With revTPSS, we obtain for trigonal Mg₂ZnO₃ [P-3m1] (ε_biax = +3% in the (0001) plane) an effective mass of electrons of 0.28 m₀.
With MACE-MPA-0 (machine-learned potential), we obtain for Heusler LaAg₂In (+2.25% equibiaxial strain in (110), other strain components zero) an E(ε) − E(0) of 9.251 meV per atom and a ⟨σ∥⟩ (tension positive) of 2.557 GPa.
With hybrid DFT (HSE06), we obtain for hexagonal Nb₄VSe₈ [P6₃/mmc] (pressurized to 8 GPa) a largest local magnetic moment (spin contribution) of 1.788 μ_B.
Calculations on tetragonal Na₂Zn₂CS [P4mm] with DFT (PBEsol) yield a formation energy from the elements of 0.0 eV per atom.
With DFT (r2SCAN), we obtain for tetragonal Si₅C [I-4m2] (+1% uniaxial deformation along [001]) an atomic volume of 17 Å³/atom.
With MACE-MPA-0 (machine-learned potential), we obtain for tetragonal CdZnTe₂ [P-4m2] an atomic volume of 33 Å³/atom.
With DFT (PBEsol), we obtain for LaLuO3 [P3m1] (-0.8% biaxial strain in the (0001) plane) an atomic volume of 14 Å³/atom.
With LAK, we obtain for CuAu-I-type PtMn (10 GPa, relaxed from P4/mmm) a density of states N(E) averaged over approximately EF ± 0.2 eV of 0.301 states/eV per atom, a mean Fermi velocity ⟨vF⟩ of 8.511 10⁵ m/s, a spin polarisation near the Fermi level of -26.76 % and a largest local magnetic moment (spin contribution) of 4.022 μ_B. As measured, PtMn (P4/mmm) at ambient pressure has an ordered moment of 4.3 μB (powder, for Mn, 295 K, neutron diffraction).
With DFT (PBE), we obtain for rhombohedral CoSnO₃ [R-3] (remark: not the ground state) a largest local magnetic moment (spin contribution) of 2.538 μ_B.
With DFT (LDA), we obtain for C [Fd-3m] (-0.5% uniaxial strain along [110]) a theoretical band gap of 4.1 eV. Measurements on unstrained C (diamond, Fd-3m) find a band gap of 5.5 eV (298 K).
Calculations on cubic CaZrO₃ (pressurized to 4.5 GPa) with PET-OMat-S (machine-learned potential) yield an atomic volume of 14 Å³/atom. As measured, CaZrO3 (Pm-3m) at ambient pressure has a volume of 12.99 Å³/atom (diffraction).
With SevenNet-0 (machine-learned potential), we obtain for cubic TiN [Fm-3m] (fixed HfN cell) a polycrystalline longitudinal elastic wave velocity vl of 6.485 km s⁻¹, a transverse sound velocity vt of the polycrystalline aggregate of 3.775 km s⁻¹ and a θD from elastic constants of 549.6 K. In the lab, unstrained TiN (rock-salt (B1), Fm-3m) shows a Debye temperature of 636 K.
Calculations on rutile (TiO₂) (ε_biax = +1.5% in the (001) plane) with DFT (PBE) (remark: doubtful) yield an effective mass of electrons of 0.83 m₀. Experimentally, unstrained TiO2 (anatase, I41/amd) has an electron mass of 1 m_e (approximate).
With PET-MAD-S 1.6 (machine-learned potential), we obtain for SnGe2C3 [Cm] a G_Hill of 123.3 GPa, a Hill-averaged Young's modulus of 295.2 GPa, a highest Γ-point phonon frequency of the simulation cell of 756.4 cm-1 and a total-energy difference E − E(ordered Imm2) of 18.54 meV per atom.
With RPBE, we obtain for Li2Ga2SiGe3O12 [P1] (on the lattice of Li2Al2SiGe3O12) (remark: doubtful) a mh* (harmonic average over directions) of 4.018 m₀.
With DFT (PBEsol), we obtain for monoclinic Ga₃AlO₆ [Cm] (pressurized to 12 GPa) an a-axis length of 11.76 Å, a b-axis length of 2.953 Å, a c of 5.710 Å, a ρ_calc of 5.737 g/cm³, a mean nearest-neighbour distance of 1.826 Å and a minimum first-shell distance around Ga of 1.807 Å.
Calculations on orthorhombic WRu₂IrO₈ [Imm2] (pressurized to 10 GPa) with DFT (r2SCAN) yield an atomic volume of 10 Å³/atom.
Calculations on GeZnSSe [P-6m2] (at 3 GPa) with rev-vdW-DF2 yield an atomic volume of 24 Å³/atom.
With SCAN, we obtain for Hf3MoC2N2 [P4mm] a density of states N(E) averaged over approximately EF ± 0.2 eV of 0.393 states/eV per atom.
Calculations on trigonal PtCoSi [P3m1] with MACE-MPA-0 (machine-learned potential) yield an atomic volume of 13 Å³/atom.
With DFT (PBE), we obtain for rhombohedral Ta₂Nb₂WSi₅ [R-3m] a density of states N(E) averaged over approximately EF ± 0.2 eV of 0.640 states/eV per atom.
With DFT (PBEsol), we obtain for trigonal Zn₂SSe [P3m1] (ordered P3m1 structure with 12% unlike-atom pairs) (remark: doubtful: it includes the strain energy of another functional's geometry) a total-energy difference E − E(ordered P63mc) of -0.456 meV per atom.
With DFT (r2SCAN), we obtain for LiZnPS4 [I-4] (at 2 GPa) an atomic volume of 20 Å³/atom. Experimentally, LiZnPS4 (I-4) at ambient pressure has a volume of 20.96 Å³/atom (diffraction).
With DFT (PBE), we obtain for tetragonal Fe₂Pt₃Ni₃ [P-4m2] (-3% equibiaxial strain in (001), other strain components zero) a magnetization M of 1.2 Bohr magnetons per atom.